Calculations on CGeSi6 in Pm, no. 6 (+1.6% [010] uniaxial strain) with GFN1-xTB (tight binding) yield a computed band gap of 0.00 eV.
Calculations on Au in Fm-3m, no. 225 with MACE-MPA-0 (machine-learned potential) yield a bulk modulus B0 of 135 GPa. As measured, it has a bulk modulus of 167 GPa (fcc, ultrasonic).
With GLLB-SC, we obtain for ordered AlAs0.25Sb0.75 in Cm, no. 8 (-1.5% (010) biaxial strain) a reciprocal of the direction-averaged inverse hole effective mass of 0.244 mₑ.
With DFT (LDA), we obtain for ordered ZnSe0.5Te0.5 in P3m1, no. 156 an elastic constant C13 of 35.57 GPa, an elastic constant C33 of 123.4 GPa, an elastic constant C44 of 22.79 GPa, a ν_VRH of 0.305, a polycrystalline longitudinal elastic wave velocity vl of 4.137 km s⁻¹ and a S-wave velocity of the polycrystalline material of 2.191 km s⁻¹.
With PBE+D3(BJ), we obtain for CuAu-ordered GaAs0.5Sb0.5 (remark: doubtful) a Hill-averaged shear modulus GH of 31.53 GPa, a modulus of elasticity (Hill average) of 79.88 GPa, an elastic constant C11 of 99.15 GPa, an elastic constant C12 of 30.36 GPa, an elastic constant C13 of 41.05 GPa and an elastic constant C33 of 90.17 GPa.
With revPBE, we obtain for GeHfO6Sr2 in Fm-3m, no. 225 (remark: doubtful) a reciprocal of the direction-averaged inverse hole effective mass of 1.205 mₑ.
With PBE+D3(BJ), we obtain for Mo2Nb2SSe7 in P3m1, no. 156 a volume of 20.1 Å³/atom.
Calculations on HfSiC2 in R3m (+1.5% uniaxial strain along [1-100]) with HSE06@PBE yield a computed smallest valence-to-conduction band gap at the same k-point of 2.137 eV.
Calculations on B1 AlN (under +1.2% shear between [001] and [110]) with GW (G0W0 from PBE) yield a computed smallest valence-to-conduction band gap at the same k-point of 7.067 eV. Measurements on AlN (F-43m) find a smallest direct gap of 5.93 eV (film, spectroscopic ellipsometry).
Calculations on Al2GaInN6Sc2 in C2, no. 5 (at a pressure of 4 GPa) with DFT-PBEsol yield a lattice parameter along the a axis of 5.315 Å, a b lattice parameter of 9.113 Å, a length of lattice vector c of 5.311 Å, a calculated density of 5.668 g/cc, an average nearest-neighbor distance ⟨dNN⟩ of 2.079 Å and a minimum first-shell distance around Ga of 2.071 Å.
Calculations on 3C-GaP with DFT-r2SCAN yield a static dielectric constant κ of 11.4. When it is measured, the static permittivity is 11.1 (zincblende, 298 K).
With DFT-PBE, we obtain for HfO8TiZr2 in I-42m, no. 121 a reciprocal of the direction-averaged inverse hole effective mass of 1.585 mₑ.
Calculations on Bi3SbSe3Te3 in R3m, no. 160 with rev-vdW-DF2 (remark: doubtful: it includes the strain energy of another functional's geometry) yield a formation energy of -0.30 eV atom⁻¹.
With DFT-PBE, we obtain for ordered AlP0.5Sb0.5 in R3m, no. 160 (under +2.4% shear between [1-100] and [11-20]) an average nearest-neighbor distance ⟨dNN⟩ of 2.463 Å, a minimum first-shell distance around P of 2.387 Å and a longest center-to-vertex distance in the P coordination polyhedron of 2.504 Å.
With DFT-r2SCAN, we obtain for Cs4F12PtRh in P-3m1, no. 164 a largest atomic spin magnetic moment of 0.601 μB.
Calculations on half-Heusler TiPtGe in F-43m with DFT-PBE yield an average electron effective mass of 0.56 mₑ.
Calculations on CuMo2Pt2 in I4mm, no. 107 with DFT-r2SCAN yield a volume of 14.5 Å³/atom.
With DFT-PBEsol, we obtain for Ca2Ni6P5 in I4/mmm, no. 139 (ε = +3% along [001], all other strain components zero) an average nearest-neighbor distance ⟨dNN⟩ of 2.369 Å, a minimum first-shell distance around Ca of 2.947 Å and a longest center-to-vertex distance in the Ca coordination polyhedron of 3.073 Å.
Calculations on La3NbO7 in Cmcm, no. 63 with DFT-HSE06 yield a computed smallest valence-to-conduction band gap at the same k-point of 4.391 eV.
With DFT-r2SCAN, we obtain for AuNi3 in R-3m, no. 166 a D(E) averaged from about 0.2 eV below to about 0.2 eV above EF of 0.938 states/eV per atom, a mean Fermi speed of 3.460 10⁵ m/s, a spin polarization near the Fermi level of -69.73 % and a largest atomic spin magnetic moment of 0.840 μB.
With DFT-PBEsol, we obtain for CoNi2Pd3Si3 in I-4m2, no. 119 a volume of 14.0 Å³/atom.
Calculations on Mn2FeP2O8 in P21/c with PBE+U yield a computed k-mesh bandgap (can be wider than the actual bandgap, values under 0.1 eV given as 0) of 3.62 eV.
Calculations on NaAsF6 in Fm-3m (on the lattice of NaSbF6) with DFT-PBEsol yield a bulk modulus B0 of 9 GPa.
Calculations on rutile O2Sn with PBEsol+D3 yield a computed band gap of 0.72 eV. Experiment gives it a band gap of 3.7 eV (n-type).